β1-NiZn [P4/mmm], uniaxially strained by +3% along [100]
functional: DFT-PBE
density of states within about 0.2 eV of the Fermi level: 0.326 states/eV per atom

TiMoSi4 [Amm2]
functional: PET-OMat-S (machine-learned potential)
volume: 14.2 Å³ per atom

rutile (TiO2), (001)-plane biaxial strain: +1.5%, cell clamped out of plane
functional: DFT-PBEsol
calculated band gap: 1.84 eV
lab value: unstrained TiO2 (rutile, P42/mnm): band gap = 3.0 eV

CdZrO2Se [P4/mmm]
functional: PET-OMat-S (machine-learned potential)
bulk modulus: 90 GPa

Sc2LuAlO6 [P-6m2]
functional: DFT-PBEsol
density: 5.412 g/cm³
mean distance to the nearest neighbour: 2.007 Å
lattice constant a: 3.422 Å
lattice constant c: 11.73 Å
mean distance from the Lu site to its 5 nearest neighbours: 2.071 Å

PtNi3 [C2/m], -0.5% uniaxial strain along [001]
functional: MEAM (force field)
volume: 11.9 Å³ per atom

body-centered cubic Ag3PO4
functional: rSCAN
calculated smallest direct gap: 0.648 eV

IrNi2GeSi2 [Pmm2], pressurized to 4 GPa
functional: r2SCAN+SOC
calculated band gap: 0.00 eV

RuNi2Si6 [I4/mmm]
functional: DFT-PBE
energy of formation: -0.36 eV per atom

In [R-3m]
functional: DFT (LDA)
density of states within about 0.4 eV of the Fermi level: 0.411 states/eV per atom
highest zone-centre vibration of the computed cell: 140.3 cm⁻¹

TiBiSc2O6 [R32]
functional: MACE-MPA-0 (machine-learned potential)
remark: without LO-TO splitting
top optical phonon: 630 cm⁻¹

WMoS2Se2 [P-6m2], uniaxially strained by +1% along [1-100]
functional: rev-vdW-DF2
calculated smallest direct gap: 0.595 eV
lab value: WMoS2Se2 (alloy, P63/mmc): optical gap = 1.74 eV (nanostructure, UV-Vis absorbance)

Fe4PtNi3 [C2/m], +1% isotropic strain within the (001) plane
functional: DFT-PBEsol
longest distance from Pt to its first shell of neighbours: 2.566 Å
strain normal to the (001) plane: -0.587 %

Cd2SnGeAs4 [I-4]
functional: B3LYP
remark: doubtful: the run may have ended in a false, metastable or unconverged electronic or spin state
calculated smallest direct gap: 0.184 eV

ScAlGa2N4 [R3m], -0.8% isotropic strain within the (0001) plane
functional: PET-MAD-S 1.6 (machine-learned potential)
volume: 9.4 Å³ per atom

CoNi3Si8 [Cmmm], -1% uniaxial strain along [001]
functional: DFT-PBE
volume: 13.1 Å³ per atom

La2RuCuSb4 [P-4m2]
functional: PET-OMat-S (machine-learned potential)
lowest optical phonon at the zone centre (negative if imaginary): 26.82 cm⁻¹

RbZn4As3 [P4/mmm], uniaxially strained by +1.6% along [110]
functional: TPSS
energy relative to the unstrained cell: -0.254 meV/atom
uniaxial stress, positive in tension: 0.682 GPa

Co4GeSi3 [R3]
functional: DFT-PBEsol
volume: 10.9 Å³ per atom

TaSbO5 [Pm]
functional: revTPSS
calculated smallest direct gap: 2.449 eV

CdHgSSe [R3m]
functional: DFT (LDA)
volume: 26.1 Å³ per atom

SrPbSnTiO6 [I-4], +1.5% biaxial strain in the (100) plane
functional: DFT (LDA)
remark: doubtful
mean electron mass: 0.60 electron masses

NiAs-type CrSb, [11-20] axis strained by +2%, remaining dimensions unchanged
functional: DFT (LDA)
density of states within about 0.2 eV of the Fermi level: 0.582 states/eV per atom
mean Fermi velocity: 4.524 10⁵ m/s
spin polarisation near the Fermi level: 31.79 %
largest spin moment on one atom: 3.038 μB
lab value: unstrained CrSb (hexagonal, P63/mmc): ordered moment = 2.7 μB (for Cr, neutron diffraction)

SiO2 [Cc]
functional: DFT-PBEsol
mean electron mass: 0.56 electron masses
lab value: SiO2 (amorphous): electron mass = 0.5 m_e (film, tunnelling effective mass, thermally grown thin oxide, Fowler-Nordheim tunnelling)